Computed values

Compound	Symmetry	Case	Functional	Remark	Result	experimental value
Mo4SnPN2	P-6m2	-	HSE06	-	average volume per atom 13.7 Å3/atom	-
cadmium germanium nitride (CdGeN2)	I-42d	biaxial ε∥ = +1.6%, (001) plane	PBEsol on HSE06 bands + SOC	-	electron mobility (directional average, 300 K) 817.5 cm2/V·s; mean mobility of electrons parallel to the strained plane at T = 300 K 842.6 cm2/V·s; electron drift mobility at 300 K, perpendicular to the strain plane 767.3 cm2/V·s; hole mobility at 300 K averaged over x, y and z 46.06 cm2/V·s; ⟨μh⟩ in the strained plane (300 K) 34.85 cm2/V·s; component of the hole mobility tensor normal to the strained plane at 300 K 68.48 cm2/V·s	-
Hf3CN2	P-3m1	-	PBEsol	doubtful: two programs disagree under PBEsol	modulus of rigidity (Hill average) 184.5 GPa; isotropic Young's modulus in the Voigt–Reuss–Hill (VRH) scheme 450.7 GPa; second-order elastic constant C11 508.6 GPa; second-order elastic constant C33 476.8 GPa	-
Pd10ZnAg	C2/m	-	r2SCAN	-	mass density 11.45 g cm⁻³; mean NN distance 2.715 Å; cell length a 9.149 Å; b 8.279 Å; unit-cell parameter c 4.803 Å; lattice parameter β (conventional cell) 99.36 °	-
HfWMo2Te8	C2	-	r2SCAN+rVV10	-	mean density of states in a window of roughly ±0.4 eV centred on EF 0.523 states/eV per atom; highest zone-center phonon frequency of the computed cell 257.2 cm-1	-
InBiO4	Cmmm	-1.5% biaxial strain in the (001) plane	SevenNet-l3i5 (machine-learned potential)	-	average volume per atom 13.7 Å3/atom	-
hexagonal WSi2	P6222	+1% uniaxial strain along [1-100], other dimensions held	r2SCAN	-	E(ε) − E(0) 1.869 meV atom⁻¹; uniaxial normal stress (compression negative) 4.414 GPa	-
Mg2Hg3S4Te	R3m	-	HSE06	-	theoretical Eg (direct) 0.438 eV; directionally averaged hole effective mass (harmonic mean) 0.396 m₀	-
FeIr2Rh	I-4m2	external pressure of 6 GPa	PBEsol+SOC	-	magnetic moment per atom 0.70 μB per atom	-
SnBr2	C2/m	-	r2SCAN+rVV10	without LO-TO splitting	highest Γ-point phonon frequency 166 cm-1	-
Ni2CuZn4	I4/mmm	-	PBEsol	-	theoretical bandgap 0.00 eV	-
Cs2Se2O5	P1	-	WC	-	theoretical bandgap 3.83 eV	-
CsRbCaCl4	I4mm	biaxial ε∥ = +1.2%, (001) plane	r2SCAN	-	lowest optical phonon frequency at Γ (imaginary shown as negative) 17.12 cm-1; mean clamped-ion dielectric constant 2.391; directionally averaged long-wavelength refractive index 1.546; ne − no 0.003	-
AuGaSSe	I2_12_12_1	-	r2SCAN+SOC	-	me* 0.11 m₀	-
Sc6PdAuIn4	I4/mmm	-	SG4	-	mean density of states in a window of roughly ±0.4 eV centred on EF 0.792 states/eV per atom	-
TaPt	P4/mmm	-	LDA	without LO-TO splitting	highest Γ-point phonon frequency 164 cm-1	-
Mg2Sc2Zr	I4/mmm	-	r2SCAN	-	formation energy -0.06 eV/atom	-
Sc2In2YN5	R-3m	-	r2SCAN	-	average volume per atom 12.5 Å3/atom	-
scheelite-type hafnium germanate	-	+2.4% (001) biaxial strain, out-of-plane dimension fixed	LDA	-	theoretical bandgap 3.86 eV	-
PbGe2S2Se	Cmc2_1	-	PET-MAD-S 1.6 (machine-learned potential)	-	formation energy -0.34 eV/atom	-
In8SnPb	C2/m	-	SG4	-	mean density of states in a window of roughly ±0.4 eV centred on EF 0.459 states/eV per atom; mixing energy relative to In4Sn and In4Pb in the C2/m structure 1.092 meV atom⁻¹	-
SrCu2GeP	I4mm	-	LDA	-	average volume per atom 16.5 Å3/atom	-
WMoSi4C6	P3m1	-	r2SCAN+SOC	-	mean density of states in a window of roughly ±0.4 eV centred on EF 0.288 states/eV per atom	-
low quartz (silicon dioxide)	-	strained +2.25% in shear between [1-100] and [0001]	rigid-ion Morse (force field)	without LO-TO splitting	highest Γ-point phonon frequency 1059 cm-1	unstrained SiO2 (P3221): highest zone-centre phonon = 1157 cm⁻¹ (1.5 K, infrared reflectivity fit)